Task: estimate the r2SCAN+rVV10 result for orthorhombic ScCaLiN₂ in Cmc2₁, #36.
Answer: formation energy per atom -1.24 eV per atom

Q: What does r2SCAN give for RaPd2Hg2 in I4/mmm?
A: The formation energy per atom is -0.44 eV per atom.

Q: What does r2SCAN give for RbGaO2 in I-42d?
A: The formation energy per atom is -2.01 eV per atom.

Task: estimate the r2SCAN+rVV10 result for hexagonal Pb₂LiRbTe₃ in P6̄m2, #187.
Answer: formation energy per atom -0.79 eV per atom

Task: estimate the rev-vdW-DF2 result for K2PtBr4 in P4/mmm.
Answer: formation energy per atom -1.13 eV per atom
Measurements on it find a formation enthalpy of -923.4 kJ/mol, or -1.367 eV/atom.

Q: What does r2SCAN give for tetragonal Ag₂SrSi₂ in I4/mmm, #139?
A: The formation energy per atom is -0.31 eV per atom.

Task: estimate the r2SCAN+rVV10 result for cubic RhAgRb₂I₆ in Fm3̄m, #225.
Answer: formation energy per atom -0.82 eV per atom

Q: What does r2SCAN give for double perovskite NbInCa₂O₆?
A: The formation energy per atom is -2.90 eV per atom.

Q: What does r2SCAN give for monoclinic Al₂HgAg₂Se₅ in C2, #5?
A: The formation energy per atom is -0.63 eV per atom.

Task: estimate the r2SCAN+rVV10 result for delafossite YCuO2 in R-3m.
Answer: formation energy per atom -2.61 eV per atom

Q: What does HSE06 give for orthorhombic GaIn₂AsTe₃ in Pmm2, #25?
A: The formation energy per atom is -0.39 eV per atom.

Task: estimate the r2SCAN+rVV10 result for TiBr2 in P-3m1.
Answer: formation energy per atom -1.36 eV per atom
Experimentally, it has a formation enthalpy of -95 kcal/mol (298 K).

Q: What does r2SCAN+rVV10 give for trigonal Pt₂AgSe₃ in P3̄m1, #164?
A: The formation energy per atom is -0.36 eV per atom.

Q: What does r2SCAN give for C15 YIr2 in Fd-3m?
A: The formation energy per atom is -0.87 eV per atom.
Measurements on it find a formation enthalpy of -178 kJ/mol (give or take 0.029, by direct-synthesis calorimetry).

Task: estimate the r2SCAN result for rhombohedral SnSrH₆ in R3̄m, #166.
Answer: formation energy per atom -0.05 eV per atom

Task: estimate the r2SCAN result for tetragonal PdO in P42/mmc.
Answer: formation energy per atom -0.59 eV per atom
When it is measured, the formation enthalpy is -115.5 kJ/mol (tetragonal, 298 K).